First-principles data

[PBE] orthorhombic CMo2: mean atomic volume = 12.5 A^3/atom
[PBEsol] L12 AlTi3: mean atomic volume = 16.1 A^3/atom [expt.: AlTi3 (P63/mmc): volume = 16.72 Å³/atom (300 K, diffraction)]
[MACE-MPA-0 (machine-learned potential)] CsCl-type CoGa: mean atomic volume = 12.0 A^3/atom [expt.: volume = 11.92 Å³/atom (diffraction)]
[vdW-DF-cx] Sc3MgC [Pm-3m]: mean atomic volume = 19.3 A^3/atom
[PBE] CN2Ta3 [Amm2]: mean atomic volume = 11.8 A^3/atom
[r2SCAN] hexagonal NTa2 [P-31m]: mean atomic volume = 13.3 A^3/atom
[PBEsol] AlBP2 [P-4m2]: mean atomic volume = 15.7 A^3/atom
[PBEsol] BaPbCaWO6 [I-4]: mean atomic volume = 14.2 A^3/atom
[SevenNet-l3i5+D3(BJ) (machine-learned potential)] AgKO2 [P21/c]: mean atomic volume = 15.3 A^3/atom
[PET-OMAD-S+D3(BJ) (machine-learned potential)] Bi2S3Sb2Te3 [Cm]: mean atomic volume = 26.9 A^3/atom
[MACE-MPA-0+D3(BJ) (machine-learned potential)] As4CdIn3SeTl [R3m]: mean atomic volume = 29.1 A^3/atom
[PET-MAD-S 1.6 (machine-learned potential)] HfWSn2Si4O16 [P-4m2]: mean atomic volume = 10.6 A^3/atom
[PBE+D3(BJ)] In2Te3 [R-3m]: mean atomic volume = 29.7 A^3/atom [expt.: In2Te3 (F-43m): volume = 35.18 Å³/atom (diffraction)]
[PET-OMat-S (machine-learned potential)] Cr2Te3 [R-3]: mean atomic volume = 25.3 A^3/atom [expt.: Cr2Te3 (P-31c): volume = 24.27 Å³/atom (diffraction)]
[PBE+D3] I2SSb2Se [Pmc21]: mean atomic volume = 31.6 A^3/atom
[PBE] C2HfTa [R-3m]: mean atomic volume = 11.8 A^3/atom